Simulation summary

| Formula | Space group | Theory | Remark | V/N [Å³/atom] | experiment |
|---|---|---|---|---|---|
| Ni2Co3Rh | P3m1 | DFT (PBEsol) | - | 11.1 | - |
| Pb2AuAgNa2Se4 | P-1 | hybrid DFT (HSE06) | - | 28.0 | - |
| MgAu2SiS3Se | Cm | SG4 | - | 21.0 | - |
| Ni3Cu4Mo | Pmm2 | PET-OMat-S (machine-learned potential) | - | 12.0 | - |
| LaPtO4 | P-1 | DFT (r2SCAN) | - | 14.4 | - |
| AlCoLa | C2/m | DFT (r2SCAN) | - | 20.2 | - |
| ZnAu3 | Pm-3m | SG4 | - | 16.2 | ZnAu3 (Cmce): volume = 16.26 Å³/atom (diffraction) |
| Al4InAs4Sb | Cm | DFT (PBEsol) | - | 25.2 | - |
| Cu4Rh3 | I4/mmm | PET-OMat-S (machine-learned potential) | - | 12.9 | - |
| Fe3MnScLuC4 | C2 | MACE-MPA-0 (machine-learned potential) | - | 10.7 | - |
| Rh4Ir5 | Immm | DFT (r2SCAN) | - | 14.0 | - |
| Pb6Te3Se2S | Pmm2 | GAM | doubtful: the cells may differ in a second way, such as a distortion that only some of them made, so their differences needn't come from the stated change | 36.3 | - |